DFT results

At the r²SCAN level, GaP (space group R-3m) shows a volume of 20.6 Å³/atom. In experiments on GaP (F-43m), the volume is 20.24 Å³/atom (diffraction).

According to r²SCAN, a neutral Cl-on-Br antisite in ordered LiCl0.5Br0.5 (space group R-3m) (28 atoms per supercell, pure elements as reference) (remark: doubtful: it includes the strain energy of another functional's geometry) has a defect formation energy of -0.44 eV.

At the PBE+D3(BJ) level, HfCdCl6 (space group R3) shows a shear modulus (Hill average) of 6.88 GPa, a Young's modulus (Hill average) of 17.64 GPa, an elastic constant C11 of 29.81 GPa, an elastic constant C12 of 14.13 GPa and an elastic constant C13 of 4.38 GPa.

According to rev-vdW-DF2, Sc5YN6 (space group P-3m1) has a density of states within about 0.4 eV of the Fermi level of 0.035 states/eV per atom.

At the LDA level, TiVCN (space group R3m) shows a density of states within about 0.2 eV of the Fermi level of 0.414 states/eV per atom and a mean Fermi velocity of 4.337 10⁵ m/s.

At the PBEsol level, Co2FeAl (space group Fm-3m) (remark: doubtful) shows a density of states within about 0.2 eV of the Fermi level of 0.285 states/eV per atom and a spin polarisation near the Fermi level of 50.77 %.

At the PBE level, ordered In0.5Ga0.5Sb0.25P0.75 (space group R3m) shows a volume of 25.9 Å³/atom.

At the PBE level, a (110) film of Ga2RuLi (~11 Å thick) shows a work function of 4.21 eV.

According to r²SCAN, a neutral vacancy on the W sublattice (site 4 of 5) in Mo2W5C7 (space group Cm) (42 atoms per supercell, pure elements as reference) has a defect formation energy of 5.85 eV.

According to SevenNet-l3i5 (machine-learned potential), ScAl2InN4 (space group Cmmm) has an energy of formation of -0.82 eV/atom.

According to revPBE+D3(BJ), a (1 1 0)-oriented zinc-blende AlP surface (space group F-43m) (thickness t = 3.9 Å) (remark: doubtful: it includes the strain energy of another functional's geometry) has a surface energy of 1.10 J/m2.

At the PBEsol level, a (0 1 0)-oriented orthorhombic CaH2 surface (thickness t = 7.1 Å) shows an ionization energy of 4.35 eV.